Calculated properties

Calculations on a two-dimensional structure of tungsten(IV) selenide with PBE0@PBE yield a theoretical smallest direct gap of 2.868 eV.
With AM05, we obtain for a two-dimensional structure of indium(II) sulfide (εxx = +2.4%, other strain components zero, x ∥ shortest lattice vector) a theoretical smallest direct gap of 1.776 eV.
Calculations on cubic Ca2O6SnZr (Fm-3m) (external pressure of 5 GPa) with PBEsol yield a theoretical smallest direct gap of 3.942 eV.
Calculations on cubic perovskite CaHfO3 (Pm-3m) (at 4 GPa) with WC yield a theoretical smallest direct gap of 3.920 eV.
Calculations on trigonal BGaNP (P3m1) with GW (G0W0@PBE) yield a theoretical smallest direct gap of 1.334 eV.
Calculations on GaAl3O6 (R3) (+2.25% shear strain between [1-100] and [11-20]) with HSE06 yield a theoretical smallest direct gap of 6.401 eV. Measurements on GaAl3O6 (alloy, R-3c) find a band gap of 7.88 eV (film, XPS energy-loss onset).
Calculations on BCT-zinc monoxide (-1.5% [100] uniaxial strain) with PBEsol yield a theoretical smallest direct gap of 0.703 eV. In experiments on unstrained ZnO (adamantine, P63mc), the band gap is 3.3 eV (300 K).
With HSE03, we obtain for monoclinic Ga4SSe7Tl4 (Pm) ((001) biaxial strain, ε = +1%) a theoretical smallest direct gap of 0.209 eV.
Calculations on tetragonal GeMgN4Si2 (I-4) with vdW-DF yield a theoretical smallest direct gap of 1.367 eV.
Calculations on marcasite ferrous disulfide (Pnnm) (-1.6% [001] uniaxial strain) with PBE0 yield a theoretical smallest direct gap of 3.411 eV.
Calculations on rhombohedral AsGa2In2P3 (R3m) (ε = +3% along [0001], all other strain components zero) with rSCAN yield a theoretical smallest direct gap of 0.324 eV.
With PBE+D4, we obtain for orthorhombic gold sesquioxide (Fdd2) a theoretical smallest direct gap of 1.232 eV.
Calculations on cubic stannous telluride with PBE (remark: doubtful: the gap is so narrow that the bands may be crossed or inverted) yield a theoretical smallest direct gap of 0.073 eV. When it is measured, the band gap is 0.18 eV (rock salt).
With GW (G0W0@LDA), we obtain for CsCl-type potassium iodide a theoretical smallest direct gap of 5.464 eV. Experiment gives KI (rocksalt, Fm-3m) a band gap of 6.0 eV.
Calculations on tetragonal Ge2HfO8Zr (I-4) ((001) biaxial strain, ε = +2%) with PBE yield a theoretical smallest direct gap of 3.682 eV.
With PBE0+D3(BJ), we obtain for La2YAl3O9 (P4/mmm) a theoretical smallest direct gap of 5.760 eV.